DFT results

Crystal	Space group	System	experiment	Theory	Average volume per atom [Å³/atom]
NbO2	Cm	-	NbO2 (I41/a): volume 11.72 Å³/atom (diffraction)	rVV10	12.6
InGa₃S₂Te₄	P1	-	-	GGA-PBEsol	29.2
Sn₃Si₄C₃	R3m	+3% (0001) biaxial strain	-	HISS	18.3
BaZrS₃	Cmmm	-	-	r²SCAN	25.6
InSnSb	P6₃mc	-	-	PET-OMAD-S (machine-learned potential)	29.0
TiOsIrAl	F-43m	-	-	r²SCAN	14.1
HgMg₃S₃Se	R3m	-	-	GGA-PBEsol	24.1
Mg2Zn2STe3	Pmm2	-	-	MS0	28.4